Relaxed structures from a DFT study of Au on Ge's site in GeO2 (P3121)

They can include metastable forms and reference structures, such as a clean host or a free molecule. Learned potentials proposed many of the starting structures, and made any amorphous part.

A periodic cell (AuGe23O48, charge +1), relaxed in r2SCAN with forces of up to 0.27 eV/Å left:
72
Lattice="-4.9875 -8.6387 0 -9.9751 0 0 0 0 -11.3487" pbc="T T T"
Ge -8.873 -6.328 -11.306
Ge -11.072 -1.903 -11.339
O -1.801 -0.339 -10.891
O -9.41 -4.755 -10.789
O -4.187 -4.599 -10.737
O -6.36 -2.859 -10.062
O -9.108 -7.546 -9.978
O -11.302 -2.897 -9.902
Ge -7.757 -8.632 -9.451
Au -11.322 -8.438 -9.525
Ge -5.342 -4.163 -9.465
Ge -10.312 -4.246 -9.351
O -8.274 -0.013 -9.18
O -8.706 -1.34 -9.144
O -6.357 -5.521 -8.974
O -3.763 -1.334 -8.919
O -11.308 -5.565 -8.768
O -6.752 -8.122 -8.101
O -9.185 -3.806 -8.075
O -4.335 -3.888 -8.039
O -11.23 -8.223 -7.565
Ge -6.055 -6.577 -7.586
Ge -8.518 -2.262 -7.58
Ge -3.563 -2.398 -7.526
Ge -10.918 -6.531 -7.317
O -4.344 -6.769 -7.205
O -9.168 -6.482 -7.09
O -1.877 -2.666 -7.098
O -6.859 -2.585 -7.089
O -9.378 -1.592 -6.187
O -4.343 -1.721 -6.09
O -6.695 -5.989 -6.029
O -11.866 -5.879 -5.982
Ge -13.56 -6.253 -5.696
Ge -11.025 -1.985 -5.685
Ge -6.034 -1.939 -5.661
Ge -8.392 -6.127 -5.563
O -1.733 -0.427 -5.221
O -6.725 -0.421 -5.145
O -4.187 -4.722 -5.037
O -9.052 -4.6 -5.004
O -13.92 -7.415 -4.41
O -8.775 -7.355 -4.338
O -11.274 -3.042 -4.294
O -6.232 -3.011 -4.246
Ge -7.909 -0.11 -3.892
Ge -2.809 -0.102 -3.88
Ge -5.338 -4.427 -3.764
Ge -10.261 -4.375 -3.735
O -11.319 -5.724 -3.361
O -8.903 -1.469 -3.38
O -3.816 -1.476 -3.367
O -6.503 -5.605 -3.19
O -11.94 -8.323 -2.483
O -6.878 -8.368 -2.402
O -9.362 -4.024 -2.256
O -4.202 -4.126 -2.246
Ge -11.25 -6.814 -1.966
Ge -6.398 -6.779 -1.851
Ge -8.66 -2.448 -1.922
Ge -3.54 -2.406 -1.909
O -6.965 -2.736 -1.52
O -9.601 -7.016 -1.402
O -4.687 -6.836 -1.398
O -1.899 -2.688 -1.384
Ge -3.818 -5.43 -0.846
O -12.12 -5.888 -0.713
O -4.406 -1.854 -0.514
O -9.422 -1.672 -0.528
O -7.176 -6.161 -0.401
Ge -6.155 -1.885 -0.201
O -6.609 -0.203 -0.083

A periodic cell (AuGe23O48, charge +1, atomic moments summing to 1.8 μB), relaxed in r2SCAN:
72
Lattice="-4.9875 -8.6387 0 -9.9751 0 0 0 0 -11.3487" pbc="T T T"
Ge -11.125 -1.997 -11.322
O -7.168 -0.448 -11.223
O -9.191 -4.693 -10.861
O -4.209 -4.517 -10.935
O -1.709 -0.404 -10.82
O -8.799 -7.324 -9.966
O -13.26 -6.811 -9.864
O -11.224 -3.024 -9.88
O -6.224 -2.903 -9.944
Ge -7.747 -8.637 -9.457
Ge -5.195 -4.259 -9.481
Au -7.895 -0.003 -9.456
Ge -10.181 -4.372 -9.44
O -11.202 -5.735 -8.967
O -6.209 -5.63 -9.044
O -8.37 -1.807 -9.045
O -3.806 -1.317 -8.953
O -6.707 -8.231 -8.088
O -4.2 -3.946 -8.061
O -9.187 -4.122 -7.991
O -12.152 -8.199 -7.69
Ge -6.134 -6.641 -7.591
Ge -3.589 -2.375 -7.553
Ge -11.204 -6.663 -7.471
Ge -8.501 -2.606 -7.426
O -1.902 -2.584 -7.105
O -9.56 -7.074 -7
O -4.488 -6.873 -7.036
O -6.837 -2.775 -6.924
O -7.023 -5.96 -6.239
O -9.392 -1.682 -6.228
O -11.998 -5.846 -6.137
O -4.388 -1.683 -6.136
Ge -8.657 -6.288 -5.691
Ge -1.097 -1.893 -5.698
Ge -3.679 -6.196 -5.624
Ge -6.036 -1.934 -5.584
O -9.258 -4.685 -5.26
O -6.715 -0.359 -5.174
O -1.7 -0.322 -5.196
O -4.318 -4.638 -5.134
O -11.283 -2.955 -4.302
O -13.781 -7.301 -4.25
O -8.75 -7.296 -4.247
O -6.285 -2.922 -4.144
Ge -10.282 -4.33 -3.868
Ge -7.702 -8.633 -3.781
Ge -7.75 -0.002 -3.781
Ge -5.295 -4.306 -3.703
O -11.259 -5.727 -3.438
O -6.279 -5.69 -3.258
O -8.794 -1.337 -3.307
O -3.764 -1.332 -3.322
O -11.701 -8.281 -2.39
O -6.689 -8.313 -2.365
O -9.306 -4.003 -2.436
O -4.271 -3.945 -2.313
Ge -11.016 -6.706 -1.993
Ge -6.076 -6.746 -1.857
Ge -8.666 -2.448 -1.938
Ge -3.67 -2.342 -1.88
O -9.371 -6.963 -1.433
O -7.008 -2.797 -1.432
O -4.404 -6.976 -1.304
O -2.037 -2.668 -1.33
O -11.818 -5.843 -0.666
O -4.575 -1.561 -0.57
O -6.892 -6.051 -0.458
O -9.475 -1.78 -0.523
Ge -3.498 -6.021 -0.142
Ge -6.214 -1.983 -0.094
Ge -8.578 -6.265 -0.015

A periodic cell (AuGe23O48, charge +3), relaxed in r2SCAN with forces of up to 0.16 eV/Å left:
72
Lattice="-4.9875 -8.6387 0 -9.9751 0 0 0 0 -11.3487" pbc="T T T"
Ge -8.616 -6.224 -11.342
Ge -11.058 -1.961 -11.296
O -6.686 -0.278 -11.22
O -9.268 -4.664 -10.861
O -4.096 -4.443 -10.867
O -1.683 -0.375 -10.825
O -6.296 -2.884 -10.008
O -8.778 -7.283 -9.944
O -11.295 -3.022 -9.893
Au -12.309 -8.624 -9.468
Ge -7.719 -8.596 -9.458
Ge -10.286 -4.395 -9.456
Ge -5.247 -4.233 -9.535
O -6.167 -5.675 -9.13
O -9.195 -0.246 -9.059
O -11.266 -5.802 -9.011
O -3.814 -1.269 -9.009
O -9.563 -1.374 -8.708
O -4.318 -3.901 -8.081
O -6.727 -8.188 -8.046
O -9.253 -4.176 -8.025
O -11.605 -8.321 -7.72
Ge -6.027 -6.624 -7.644
Ge -3.661 -2.339 -7.62
Ge -11.019 -6.64 -7.472
O -4.351 -6.856 -7.139
O -1.992 -2.583 -7.109
O -9.347 -6.933 -7.025
O -7.005 -2.847 -6.835
Ge -8.689 -3.263 -6.672
O -11.868 -5.85 -6.16
O -6.842 -5.875 -6.247
O -4.474 -1.635 -6.219
O -9.507 -1.838 -6.072
Ge -8.452 -6.271 -5.688
Ge -13.536 -6.194 -5.696
Ge -1.262 -1.894 -5.675
Ge -6.078 -1.939 -5.606
O -9.07 -4.544 -5.306
O -6.79 -0.395 -5.179
O -1.767 -0.284 -5.208
O -4.172 -4.627 -5.149
O -13.758 -7.247 -4.298
O -11.383 -3.01 -4.3
O -8.684 -7.17 -4.205
O -6.147 -2.915 -4.12
Ge -12.773 -8.616 -3.786
Ge -7.73 -8.596 -3.778
Ge -5.23 -4.36 -3.785
Ge -10.228 -4.236 -3.839
O -11.07 -5.733 -3.55
O -3.744 -1.366 -3.383
O -6.307 -5.643 -3.309
O -8.841 -1.278 -3.239
O -9.208 -3.94 -2.454
O -11.715 -8.222 -2.43
O -6.753 -8.303 -2.34
O -4.108 -4.029 -2.287
Ge -11.014 -6.665 -2.037
Ge -6.189 -6.706 -1.889
Ge -8.6 -2.381 -1.882
Ge -3.504 -2.293 -1.918
O -6.908 -2.689 -1.489
O -9.426 -6.966 -1.378
O -4.485 -6.78 -1.41
O -1.878 -2.641 -1.385
O -11.925 -5.687 -0.855
Ge -3.65 -5.322 -0.936
O -4.392 -1.654 -0.564
O -6.962 -5.939 -0.516
O -9.361 -1.782 -0.399
Ge -6.069 -1.952 -0.141

A periodic cell (AuGe23O48, charge +3, atomic moments summing to 1.7 μB), relaxed in r2SCAN with forces of up to 0.14 eV/Å left:
72
Lattice="-4.9875 -8.6387 0 -9.9751 0 0 0 0 -11.3487" pbc="T T T"
Ge -8.649 -6.239 -11.336
Ge -11.036 -1.936 -11.32
O -6.575 -0.291 -11.335
O -9.292 -4.673 -10.87
O -1.712 -0.364 -10.86
O -4.098 -4.5 -10.83
O -6.304 -2.896 -10.024
O -8.839 -7.321 -9.949
O -11.231 -2.938 -9.871
Ge -7.733 -8.614 -9.473
Au -11.86 -8.47 -9.528
Ge -5.269 -4.244 -9.524
Ge -10.259 -4.337 -9.444
O -9.001 -0.201 -9.181
O -6.212 -5.67 -9.115
O -11.288 -5.692 -8.958
O -3.837 -1.274 -9.001
O -9.283 -1.345 -8.863
O -6.724 -8.21 -8.073
O -4.344 -3.903 -8.068
O -9.175 -4.154 -8.048
O -11.834 -8.118 -7.661
Ge -6.046 -6.64 -7.648
Ge -3.674 -2.347 -7.61
Ge -11.087 -6.505 -7.4
O -4.372 -6.826 -7.132
O -2.005 -2.602 -7.112
O -9.428 -6.92 -7.002
O -6.974 -2.883 -6.769
Ge -8.665 -3.276 -6.648
O -6.877 -5.916 -6.247
O -4.476 -1.615 -6.216
O -11.934 -5.72 -6.094
O -9.507 -1.845 -6.109
Ge -8.481 -6.298 -5.678
Ge -3.62 -6.165 -5.675
Ge -1.252 -1.905 -5.692
Ge -6.062 -1.938 -5.56
O -9.09 -4.564 -5.305
O -6.773 -0.386 -5.172
O -1.767 -0.298 -5.219
O -4.261 -4.615 -5.125
O -13.793 -7.253 -4.301
O -11.38 -3.005 -4.303
O -8.705 -7.21 -4.203
O -6.145 -2.881 -4.054
Ge -12.793 -8.619 -3.806
Ge -7.731 -8.628 -3.785
Ge -10.249 -4.249 -3.836
Ge -5.275 -4.357 -3.731
O -11.092 -5.743 -3.538
O -3.731 -1.405 -3.382
O -6.359 -5.639 -3.268
O -8.834 -1.311 -3.283
O -9.216 -3.958 -2.462
O -11.745 -8.232 -2.445
O -6.759 -8.326 -2.347
O -4.099 -4.07 -2.269
Ge -11.032 -6.688 -2.035
Ge -6.218 -6.729 -1.869
Ge -8.597 -2.397 -1.911
Ge -3.474 -2.337 -1.923
O -6.921 -2.765 -1.498
O -9.434 -6.973 -1.388
O -4.509 -6.805 -1.413
O -1.845 -2.672 -1.389
Ge -3.666 -5.363 -0.912
O -11.941 -5.734 -0.832
O -4.369 -1.75 -0.554
O -6.981 -5.985 -0.479
O -9.348 -1.752 -0.445
Ge -6.069 -1.999 -0.179

A periodic cell (AuGe23O48, charge -3), relaxed in r2SCAN with forces of up to 0.30 eV/Å left:
72
Lattice="-4.9875 -8.6387 0 -9.9751 0 0 0 0 -11.3487" pbc="T T T"
Ge -3.713 -6.238 -11.184
O -4.33 -4.584 -10.904
Ge -10.704 -2.056 -10.934
O -9.247 -4.817 -10.807
O -1.531 -0.48 -10.783
O -6.302 -2.624 -10.164
O -8.584 -7.34 -10
O -11.411 -3.393 -9.965
O -4.277 -7.28 -9.917
Ge -5.377 -4.018 -9.605
Ge -7.52 -8.614 -9.444
Ge -10.331 -4.676 -9.405
O -9.507 -1.695 -9.205
O -6.453 -5.321 -9.031
O -11.294 -6.05 -8.926
O -3.533 -1.319 -8.939
Au -12.896 -8.368 -8.839
O -4.415 -3.786 -8.133
O -6.663 -8.044 -8.019
O -9.366 -4.244 -7.984
Ge -8.9 -2.536 -7.789
Ge -6.15 -6.399 -7.66
O -6.258 -0.308 -7.701
Ge -11.169 -7.139 -7.491
Ge -3.604 -2.351 -7.525
O -7.189 -2.733 -7.276
O -4.506 -6.612 -7.09
O -9.439 -7.039 -7.047
O -2.034 -2.827 -6.899
O -7.018 -5.836 -6.219
O -9.498 -1.913 -6.215
O -4.517 -1.636 -6.207
O -11.919 -6.236 -6.123
Ge -6.304 -1.712 -6.111
Ge -8.659 -6.226 -5.711
Ge -3.636 -6.158 -5.631
Ge -11.09 -2.16 -5.531
O -7.082 -0.319 -5.345
O -4.07 -4.52 -5.17
O -1.674 -0.523 -5.17
O -9.441 -4.797 -5.071
O -6.281 -2.783 -4.574
O -13.967 -7.27 -4.287
O -8.665 -7.313 -4.312
O -11.299 -3.152 -4.081
Ge -5.172 -3.95 -3.878
Ge -7.596 -8.592 -3.787
Ge -7.933 -0.001 -3.85
Ge -10.316 -4.554 -3.537
O -6.18 -5.329 -3.359
O -8.953 -1.341 -3.299
O -3.553 -1.272 -3.151
O -11.301 -5.841 -2.927
O -11.736 -8.398 -2.6
O -6.541 -8.042 -2.499
O -4.122 -3.764 -2.456
O -9.076 -4.041 -2.368
Ge -5.969 -6.451 -2.019
Ge -8.53 -2.421 -1.944
Ge -3.271 -2.359 -1.763
O -6.788 -2.502 -1.61
Ge -11.202 -7.115 -1.486
O -9.411 -7.037 -1.395
O -4.354 -6.761 -1.428
O -1.633 -2.568 -1.192
O -6.908 -5.891 -0.617
O -4.248 -1.691 -0.46
O -9.157 -1.82 -0.42
O -11.999 -6.006 -0.328
Ge -6.008 -1.588 -0.268
O -11.403 -8.536 -0.098
Ge -8.527 -6.298 -0.074

A periodic cell (AuGe23O48, atomic moments summing to 0.9 μB), relaxed in r2SCAN with forces of up to 0.14 eV/Å left:
72
Lattice="-4.9875 -8.6387 0 -9.9751 0 0 0 0 -11.3487" pbc="T T T"
Ge -11.104 -1.985 -11.33
O -6.32 -0.091 -10.986
O -9.306 -4.728 -10.858
O -1.751 -0.404 -10.873
O -4.246 -4.874 -10.76
O -13.995 -7.929 -10.591
O -6.248 -2.9 -10.022
O -8.768 -7.317 -9.941
O -11.382 -3.055 -9.946
Ge -7.712 -8.638 -9.459
Ge -5.301 -4.293 -9.475
Au -7.554 0.001 -9.457
Ge -10.288 -4.343 -9.441
O -6.396 -5.579 -8.966
O -3.772 -1.327 -8.98
O -11.241 -5.731 -8.889
O -9 -0.707 -8.313
O -9.222 -3.766 -8.163
O -4.318 -3.912 -8.058
O -6.741 -8.231 -8.043
O -11.295 -8.55 -7.933
Ge -6.119 -6.652 -7.584
Ge -3.632 -2.371 -7.567
Ge -10.95 -6.826 -7.522
Ge -8.68 -2.243 -7.46
O -4.397 -6.784 -7.223
O -9.257 -6.846 -7.081
O -6.992 -2.605 -7.085
O -1.97 -2.644 -7.043
O -4.455 -1.661 -6.174
O -11.859 -6.189 -6.147
O -6.841 -5.997 -6.105
O -9.457 -1.871 -5.921
Ge -13.57 -6.269 -5.736
Ge -6.133 -1.915 -5.704
Ge -8.523 -6.191 -5.616
Ge -1.198 -1.992 -5.591
O -9.241 -4.659 -5.157
O -4.157 -4.688 -5.192
O -6.814 -0.386 -5.169
O -1.794 -0.39 -5.179
O -13.885 -7.364 -4.385
O -8.809 -7.29 -4.265
O -6.274 -2.992 -4.315
O -11.377 -3.056 -4.198
Ge -7.786 -8.637 -3.786
Ge -5.237 -4.326 -3.838
Ge -7.84 0 -3.784
Ge -10.225 -4.31 -3.728
O -6.385 -5.582 -3.366
O -11.262 -5.645 -3.251
O -3.814 -1.351 -3.311
O -8.893 -1.277 -3.181
O -11.805 -8.251 -2.398
O -6.788 -8.245 -2.388
O -9.144 -3.95 -2.374
O -4.252 -3.975 -2.409
Ge -6.184 -6.646 -1.973
Ge -3.532 -2.443 -1.954
Ge -11.124 -6.723 -1.863
Ge -8.58 -2.371 -1.829
O -4.47 -6.777 -1.642
O -1.851 -2.642 -1.459
O -9.445 -6.979 -1.396
O -6.869 -2.457 -1.418
O -11.982 -6.036 -0.479
O -6.96 -5.997 -0.521
O -4.269 -1.779 -0.494
O -9.382 -1.858 -0.342
Ge -13.669 -6.4 -0.103
Ge -8.623 -6.269 -0.002
Ge -5.961 -1.811 -0.047

A periodic cell (AuGe23O48, charge +2, atomic moments summing to 0.8 μB), relaxed in r2SCAN with forces of up to 0.15 eV/Å left:
72
Lattice="-4.9875 -8.6387 0 -9.9751 0 0 0 0 -11.3487" pbc="T T T"
Ge -8.611 -6.235 -11.34
Ge -10.996 -1.976 -11.283
O -6.532 -0.228 -11.346
O -9.286 -4.691 -10.855
O -4.062 -4.542 -10.819
O -1.651 -0.393 -10.832
O -6.265 -2.901 -10.052
O -8.77 -7.319 -9.97
O -11.279 -3.034 -9.895
Au -12.252 -8.604 -9.598
Ge -7.706 -8.625 -9.474
Ge -5.253 -4.244 -9.538
Ge -10.288 -4.413 -9.433
O -6.223 -5.652 -9.12
O -11.297 -5.776 -8.982
O -3.789 -1.304 -9.022
O -9.201 -0.148 -8.923
O -9.495 -1.332 -8.667
O -9.188 -4.159 -8.059
O -4.329 -3.91 -8.076
O -6.781 -8.183 -8.033
O -11.945 -8.28 -7.674
Ge -6.092 -6.611 -7.64
Ge -3.659 -2.354 -7.619
Ge -11.165 -6.726 -7.485
O -4.432 -6.785 -7.113
O -1.993 -2.601 -7.092
O -9.467 -6.976 -7.041
O -6.993 -2.88 -6.795
Ge -8.687 -3.26 -6.677
O -6.947 -5.888 -6.258
O -11.907 -5.819 -6.157
O -4.469 -1.634 -6.222
O -9.5 -1.863 -6.014
Ge -8.564 -6.296 -5.731
Ge -3.592 -6.168 -5.696
Ge -1.261 -1.899 -5.665
Ge -6.077 -1.923 -5.604
O -9.122 -4.554 -5.326
O -6.772 -0.38 -5.175
O -1.77 -0.285 -5.215
O -4.199 -4.605 -5.122
O -13.795 -7.248 -4.312
O -11.394 -2.991 -4.27
O -8.723 -7.187 -4.227
O -6.132 -2.873 -4.094
Ge -12.781 -8.597 -3.807
Ge -7.742 -8.59 -3.793
Ge -5.238 -4.328 -3.752
Ge -10.22 -4.212 -3.833
O -11.064 -5.703 -3.536
O -3.717 -1.379 -3.367
O -6.328 -5.604 -3.286
O -8.825 -1.257 -3.217
O -11.691 -8.2 -2.491
O -9.151 -3.922 -2.484
O -6.755 -8.284 -2.365
O -4.068 -4.045 -2.274
Ge -10.994 -6.668 -2.042
Ge -6.19 -6.696 -1.893
Ge -8.535 -2.375 -1.879
Ge -3.42 -2.319 -1.916
O -6.849 -2.706 -1.485
O -9.386 -6.94 -1.417
O -4.479 -6.789 -1.447
O -1.782 -2.644 -1.406
O -11.906 -5.698 -0.858
Ge -3.634 -5.353 -0.926
O -6.947 -5.957 -0.498
O -4.293 -1.756 -0.529
O -9.304 -1.8 -0.392
Ge -6.012 -1.906 -0.149

A periodic cell (AuGe23O48, charge +2, atomic moments summing to 2.6 μB), relaxed in r2SCAN:
72
Lattice="-4.9875 -8.6387 0 -9.9751 0 0 0 0 -11.3487" pbc="T T T"
Ge -8.632 -6.222 -11.326
Ge -11.038 -1.929 -11.316
O -9.326 -4.677 -10.876
O -1.731 -0.359 -10.87
O -4.034 -4.577 -10.788
O -6.325 -3.021 -10.059
O -8.776 -7.282 -9.932
O -11.302 -2.975 -9.918
Au -11.681 -8.586 -9.509
Ge -7.727 -8.611 -9.461
Ge -5.248 -4.302 -9.527
Ge -10.284 -4.324 -9.439
O -9.322 -0.059 -9.203
O -6.177 -5.734 -9.105
O -3.797 -1.308 -9.02
O -11.333 -5.621 -8.905
O -9.513 -1.213 -8.829
O -9.117 -4.05 -8.128
O -4.356 -3.915 -8.057
O -6.798 -8.216 -8.004
O -11.696 -8.246 -7.638
Ge -6.042 -6.672 -7.618
Ge -3.667 -2.363 -7.621
Ge -11.109 -6.594 -7.446
O -4.376 -6.862 -7.091
O -9.399 -6.831 -7.063
O -1.998 -2.618 -7.106
O -6.969 -2.874 -6.769
Ge -8.67 -3.216 -6.69
O -6.856 -5.915 -6.22
O -4.454 -1.632 -6.213
O -11.912 -5.794 -6.099
O -9.514 -1.824 -6.066
Ge -8.489 -6.264 -5.704
Ge -3.596 -6.185 -5.664
Ge -1.266 -1.901 -5.686
Ge -6.055 -1.921 -5.574
O -9.093 -4.528 -5.334
O -6.782 -0.391 -5.16
O -1.784 -0.3 -5.204
O -4.224 -4.625 -5.115
O -13.793 -7.254 -4.274
O -11.399 -3.006 -4.302
O -8.723 -7.195 -4.235
O -6.12 -2.872 -4.069
Ge -10.242 -4.237 -3.858
Ge -12.785 -8.617 -3.789
Ge -7.755 -8.605 -3.782
Ge -5.254 -4.346 -3.737
O -11.066 -5.737 -3.551
O -6.356 -5.615 -3.276
O -3.761 -1.369 -3.347
O -8.832 -1.296 -3.248
O -11.69 -8.223 -2.476
O -9.212 -3.952 -2.482
O -6.769 -8.291 -2.356
O -4.09 -4.067 -2.264
Ge -10.997 -6.683 -2.046
Ge -6.215 -6.701 -1.876
Ge -8.585 -2.405 -1.896
Ge -3.488 -2.327 -1.902
O -6.914 -2.791 -1.498
O -9.401 -6.963 -1.391
O -4.503 -6.801 -1.434
O -1.836 -2.619 -1.421
O -11.912 -5.712 -0.867
Ge -3.64 -5.379 -0.91
O -6.969 -5.946 -0.488
O -4.374 -1.82 -0.504
O -9.347 -1.777 -0.432
Ge -6.097 -2.012 -0.145
O -6.627 -0.333 -0.017

A periodic cell (AuGe23O48, charge +5), relaxed in r2SCAN with forces of up to 1.05 eV/Å left:
72
Lattice="-4.9875 -8.6387 0 -9.9751 0 0 0 0 -11.3487" pbc="T T T"
Ge -8.849 -6.27 -11.283
O -4.658 -4.305 -11.023
O -1.762 -0.268 -10.902
O -9.366 -4.692 -10.759
O -8.281 -1.734 -10.261
O -9.141 -7.594 -9.987
O -11.105 -2.714 -9.854
Au -11.087 -8.533 -9.734
O -6.245 -2.858 -9.745
O -8.068 -0.717 -9.566
Ge -2.788 -0.107 -9.47
Ge -5.365 -4.348 -9.311
Ge -10.278 -4.178 -9.342
O -6.322 -5.767 -9.017
O -3.805 -1.474 -9.037
O -11.436 -5.423 -8.88
O -9.067 -3.944 -8.083
O -6.924 -8.275 -8.019
O -4.228 -4.066 -8.015
O -11.464 -8.1 -7.936
Ge -3.656 -2.457 -7.552
Ge -6.165 -6.759 -7.549
Ge -11.213 -6.388 -7.426
O -4.476 -6.943 -7.113
O -9.491 -6.614 -7.087
O -1.985 -2.654 -7.039
O -6.963 -2.868 -6.67
Ge -8.678 -3.141 -6.601
O -6.935 -5.969 -6.154
O -4.476 -1.629 -6.229
O -9.526 -1.708 -6.094
O -12.07 -5.879 -6.016
Ge -1.265 -1.819 -5.664
Ge -8.591 -6.188 -5.645
Ge -3.785 -6.239 -5.646
Ge -6.046 -1.889 -5.497
O -1.821 -0.208 -5.254
O -9.152 -4.453 -5.25
O -6.753 -0.314 -5.161
O -4.416 -4.673 -5.124
O -13.957 -7.324 -4.271
O -8.872 -7.178 -4.23
O -11.376 -2.855 -4.217
O -6.133 -2.801 -3.965
Ge -12.827 -8.59 -3.815
Ge -7.806 -8.535 -3.837
Ge -10.273 -4.129 -3.753
Ge -5.355 -4.343 -3.696
O -11.216 -5.567 -3.45
O -3.76 -1.355 -3.435
O -8.691 -1.417 -3.294
O -6.5 -5.524 -3.119
O -6.876 -8.272 -2.362
O -11.939 -8.11 -2.374
O -4.065 -4.031 -2.313
O -9.235 -3.937 -2.349
Ge -3.342 -2.327 -2.061
Ge -11.22 -6.565 -1.995
Ge -8.407 -2.446 -1.909
Ge -6.362 -6.699 -1.79
O -1.723 -2.609 -1.431
O -9.651 -6.958 -1.324
O -4.65 -6.753 -1.338
O -6.854 -3.038 -1.321
Ge -3.824 -5.291 -0.902
O -12.108 -5.651 -0.714
O -4.188 -1.82 -0.571
O -9.279 -1.531 -0.543
O -7.154 -6.143 -0.319
Ge -5.774 -2.472 -0.067
O -6.106 -0.612 -0.123
Ge -11.006 -1.807 -0.003

A periodic cell (AuGe23O48, charge +4, atomic moments summing to 0.9 μB), relaxed in r2SCAN with forces of up to 0.41 eV/Å left:
72
Lattice="-4.9875 -8.6387 0 -9.9751 0 0 0 0 -11.3487" pbc="T T T"
Ge -8.83 -6.292 -11.281
Ge -1.071 -1.852 -11.338
O -4.571 -4.411 -10.999
O -1.768 -0.303 -10.872
O -9.345 -4.714 -10.749
O -8.397 -1.708 -10.148
O -9.159 -7.575 -9.989
O -11.181 -2.809 -9.878
O -6.207 -2.817 -9.818
Au -11.206 -8.502 -9.71
O -8.176 -0.653 -9.537
Ge -2.824 -0.078 -9.465
Ge -5.346 -4.312 -9.377
Ge -10.288 -4.225 -9.342
O -6.372 -5.672 -9.002
O -3.823 -1.444 -9.013
O -11.411 -5.478 -8.842
O -9.08 -3.894 -8.103
O -6.927 -8.219 -8.04
O -4.245 -4.047 -8.037
O -11.565 -8.139 -7.865
Ge -6.178 -6.696 -7.569
Ge -3.656 -2.455 -7.558
Ge -11.185 -6.469 -7.395
O -4.488 -6.911 -7.15
O -9.461 -6.629 -7.062
O -1.979 -2.637 -7.057
O -6.963 -2.884 -6.663
Ge -8.678 -3.151 -6.597
O -4.459 -1.663 -6.204
O -6.917 -5.962 -6.126
O -9.516 -1.708 -6.087
O -12.058 -5.888 -6.013
Ge -3.775 -6.248 -5.677
Ge -1.261 -1.808 -5.68
Ge -8.574 -6.199 -5.633
Ge -6.04 -1.911 -5.494
O -9.137 -4.447 -5.25
O -1.845 -0.212 -5.255
O -6.733 -0.335 -5.152
O -4.403 -4.689 -5.128
O -13.976 -7.362 -4.327
O -8.858 -7.183 -4.212
O -11.366 -2.848 -4.237
O -6.109 -2.822 -3.96
Ge -12.821 -8.589 -3.828
Ge -7.811 -8.559 -3.819
Ge -10.261 -4.11 -3.758
Ge -5.332 -4.364 -3.694
O -11.193 -5.554 -3.469
O -3.754 -1.38 -3.408
O -8.696 -1.397 -3.271
O -6.49 -5.526 -3.103
O -6.854 -8.286 -2.367
O -11.924 -8.079 -2.413
O -9.213 -3.93 -2.363
O -4.036 -4.082 -2.319
Ge -11.172 -6.56 -2.017
Ge -3.337 -2.364 -2.031
Ge -8.431 -2.427 -1.884
Ge -6.34 -6.716 -1.788
O -1.683 -2.598 -1.478
O -9.585 -6.919 -1.379
O -4.617 -6.793 -1.386
O -6.857 -2.974 -1.32
Ge -3.788 -5.341 -0.9
O -12.061 -5.669 -0.731
O -4.147 -1.89 -0.549
O -9.309 -1.571 -0.495
O -7.125 -6.18 -0.306
O -6.203 -0.469 -0.162
Ge -5.809 -2.265 -0.106

A periodic cell (AuGe23O48, charge +4, atomic moments summing to 2.6 μB), relaxed in r2SCAN with forces of up to 0.18 eV/Å left:
72
Lattice="-4.9875 -8.6387 0 -9.9751 0 0 0 0 -11.3487" pbc="T T T"
O -1.755 -0.348 -10.897
O -9.413 -4.746 -10.812
O -4.264 -4.47 -10.846
O -9.084 -7.561 -10.014
O -6.304 -2.759 -9.981
O -11.258 -2.869 -9.878
Au -11.001 -8.448 -9.579
Ge -5.364 -4.193 -9.486
Ge -2.73 -0.06 -9.467
Ge -10.332 -4.272 -9.385
O -8.635 -1.324 -9.233
O -8.219 -0.181 -9.156
O -6.37 -5.57 -9.055
O -3.821 -1.338 -8.962
O -11.351 -5.622 -8.849
O -6.799 -8.145 -8.089
O -9.145 -3.963 -8.121
O -4.384 -3.933 -8.05
O -11.095 -8.219 -7.691
Ge -6.074 -6.595 -7.645
Ge -3.677 -2.413 -7.549
Ge -11.022 -6.448 -7.321
O -4.38 -6.827 -7.217
O -9.286 -6.559 -7.055
O -1.999 -2.653 -7.089
O -6.972 -2.896 -6.754
Ge -8.68 -3.205 -6.64
O -4.463 -1.648 -6.171
O -6.757 -5.95 -6.125
O -9.528 -1.766 -6.14
O -11.979 -5.886 -6.003
Ge -3.713 -6.229 -5.69
Ge -1.258 -1.885 -5.685
Ge -8.4 -6.198 -5.595
Ge -6.066 -1.953 -5.54
O -9.065 -4.48 -5.251
O -6.827 -0.402 -5.226
O -1.826 -0.29 -5.246
O -4.298 -4.673 -5.098
O -13.956 -7.359 -4.365
O -11.384 -2.977 -4.292
O -8.774 -7.213 -4.223
O -6.159 -2.891 -4.035
Ge -7.9 -0.03 -3.875
Ge -7.791 -8.636 -3.813
Ge -10.274 -4.224 -3.795
Ge -5.326 -4.39 -3.715
O -11.167 -5.697 -3.527
O -8.851 -1.419 -3.351
O -3.777 -1.422 -3.407
O -6.478 -5.594 -3.183
O -11.893 -8.232 -2.487
O -6.838 -8.338 -2.361
O -9.259 -3.996 -2.392
O -4.134 -4.087 -2.269
Ge -11.189 -6.69 -2.066
Ge -3.471 -2.363 -1.965
Ge -8.616 -2.418 -1.919
Ge -6.33 -6.75 -1.833
O -6.944 -2.787 -1.475
O -9.6 -7.036 -1.399
O -4.625 -6.802 -1.386
O -1.842 -2.678 -1.42
Ge -3.772 -5.369 -0.885
O -12.052 -5.764 -0.809
O -4.344 -1.768 -0.573
O -9.363 -1.716 -0.477
O -7.138 -6.143 -0.384
Ge -6.047 -1.999 -0.216
Ge -8.839 -6.289 -0.016
Ge -11.046 -1.919 -0.009
O -6.473 -0.237 -0.029
